DFT results

- monoclinic Sn2Si3C3 [Pm], +0.5% isotropic strain within the (100) plane: PBEsol (remark: without LO-TO splitting) maximum zone-center phonon frequency (no LO-TO splitting) 1021 1/cm
- monoclinic BiSbTe5 [Cm], uniaxial strain ∥ [010]: -3%: PET-MAD-S 1.6+D3(BJ) (machine-learned potential) (remark: without LO-TO splitting) maximum zone-center phonon frequency (no LO-TO splitting) 186 1/cm
- Cs2Cd2SSe2 [C2/m], +2% biaxial strain in the (100) plane: LDA (remark: without LO-TO splitting) maximum zone-center phonon frequency (no LO-TO splitting) 340 1/cm
- tetragonal Na2FrAsS4 [I-42m], +2.25% isotropic strain within the (100) plane: r²SCAN (remark: without LO-TO splitting) maximum zone-center phonon frequency (no LO-TO splitting) 399 1/cm
- triclinic Al2BaSiSe6 [P1], +2.4% isotropic strain within the (010) plane: r²SCAN (remark: without LO-TO splitting) maximum zone-center phonon frequency (no LO-TO splitting) 435 1/cm
- triclinic SiAsS [P-1], uniaxial strain ∥ [100]: +1.2%: PET-MAD-S 1.6+D3(BJ) (machine-learned potential) (remark: without LO-TO splitting) maximum zone-center phonon frequency (no LO-TO splitting) 525 1/cm
- monoclinic SrOBr [C2/m]: r²SCAN+D3(BJ) (remark: without LO-TO splitting) maximum zone-center phonon frequency (no LO-TO splitting) 854 1/cm
- GaIn4As3P2 [R3m], at 1 GPa: GFN1-xTB (tight binding) (remark: without LO-TO splitting) maximum zone-center phonon frequency (no LO-TO splitting) 352 1/cm
- hexagonal AlPd2Y [P6_3/mmc], under +3.38% shear between [11-20] and [1-100]: PET-OMAD-S (machine-learned potential) (remark: without LO-TO splitting) maximum zone-center phonon frequency (no LO-TO splitting) 303 1/cm
- K2NiF4-type dicalcium silicate: AM05 (remark: without LO-TO splitting) maximum zone-center phonon frequency (no LO-TO splitting) 738 1/cm
- trigonal Ge3S2Se4 [P-3m1]: rVV10 (remark: without LO-TO splitting) maximum zone-center phonon frequency (no LO-TO splitting) 340 1/cm
- rhombohedral InLiPdBa [R3m]: PET-MAD-S 1.6 (machine-learned potential) (remark: without LO-TO splitting) maximum zone-center phonon frequency (no LO-TO splitting) 384 1/cm
- orthorhombic NiIrMnV [Pmmm], +2% uniaxial deformation along [100], cell otherwise fixed: PBEsol (remark: doubtful; without LO-TO splitting) maximum zone-center phonon frequency (no LO-TO splitting) 256 1/cm
- tetragonal RuHf2 [P4/mmm], lattice parameters set to Ta2Ru values: PBEsol (remark: without LO-TO splitting) maximum zone-center phonon frequency (no LO-TO splitting) 238 1/cm
- B2NP [Pmc21], +1.2% biaxial strain in the (001) plane: PBEsol (remark: without LO-TO splitting) maximum zone-center phonon frequency (no LO-TO splitting) 932 1/cm
- rhombohedral Y2SeH4 [R-3m]: r²SCAN+D3(BJ) (remark: without LO-TO splitting) maximum zone-center phonon frequency (no LO-TO splitting) 1235 1/cm
- tetragonal ZnAg2GeSe4 [I-42m]: PET-OMat-S (machine-learned potential) (remark: without LO-TO splitting) maximum zone-center phonon frequency (no LO-TO splitting) 252 1/cm
- tetragonal Sr2Ca2SbBiO [I4mm]: r²SCAN (remark: without LO-TO splitting) maximum zone-center phonon frequency (no LO-TO splitting) 297 1/cm
- Ga2AlB3N2P4 [Cm], +0.75% biaxial strain in the (001) plane: PBEsol (remark: without LO-TO splitting) maximum zone-center phonon frequency (no LO-TO splitting) 910 1/cm
- cubic CuNiTe [F-43m], -1% isotropic strain within the (001) plane: HISS+SOC (remark: without LO-TO splitting) maximum zone-center phonon frequency (no LO-TO splitting) 228 1/cm
- tetragonal In2CuTi2Zr [I4/mmm]: MACE-MPA-0 (machine-learned potential) (remark: without LO-TO splitting) maximum zone-center phonon frequency (no LO-TO splitting) 197 1/cm
- monoclinic ZnNaRbS2 [C2/c]: HSE06 (remark: without LO-TO splitting) maximum zone-center phonon frequency (no LO-TO splitting) 320 1/cm
- trigonal ThK2Br6 [P-31m], uniaxial strain ∥ [11-20]: -1%: rVV10 (remark: without LO-TO splitting) maximum zone-center phonon frequency (no LO-TO splitting) 170 1/cm
- monoclinic Ga2CdBa2O6 [C2/m]: MACE-MPA-0 (machine-learned potential) (remark: without LO-TO splitting) maximum zone-center phonon frequency (no LO-TO splitting) 664 1/cm
- Pb2F2ClBr [P4mm]: PBEsol (remark: without LO-TO splitting) maximum zone-center phonon frequency (no LO-TO splitting) 276 1/cm
- monoclinic Zr3Zn2O8 [C2/m]: r²SCAN (remark: without LO-TO splitting) maximum zone-center phonon frequency (no LO-TO splitting) 668 1/cm
- rhombohedral Cu3Sr2Ge [R-3m], lattice parameters set to Sr2Pd3Ge values: MACE-MPA-0 (machine-learned potential) (remark: without LO-TO splitting) maximum zone-center phonon frequency (no LO-TO splitting) 141 1/cm
- YLaCu [Cmcm]: r²SCAN (remark: without LO-TO splitting) maximum zone-center phonon frequency (no LO-TO splitting) 139 1/cm
- Ba2SiO4 [Fddd]: PBEsol (remark: without LO-TO splitting) maximum zone-center phonon frequency (no LO-TO splitting) 855 1/cm; vs measured: Ba2SiO4 (Pnma): highest zone-centre phonon = 910 cm⁻¹ (powder, Raman)
- orthorhombic Li2RbCsI4 [Imm2], -1% isotropic strain within the (100) plane: PBEsol (remark: without LO-TO splitting) maximum zone-center phonon frequency (no LO-TO splitting) 330 1/cm
- wurtzite zinc telluride, +3% isotropic strain within the (11-20) plane: bond-order (force field) (remark: without LO-TO splitting) maximum zone-center phonon frequency (no LO-TO splitting) 234 1/cm; vs measured: unstrained ZnTe (zinc blende, F-43m): highest zone-centre phonon = 177 cm⁻¹ (single crystal, 300 K, off-resonance Raman)
- trigonal HgCdMg2Te4 [P3m1], -2% isotropic strain within the (0001) plane: r²SCAN (remark: without LO-TO splitting) maximum zone-center phonon frequency (no LO-TO splitting) 276 1/cm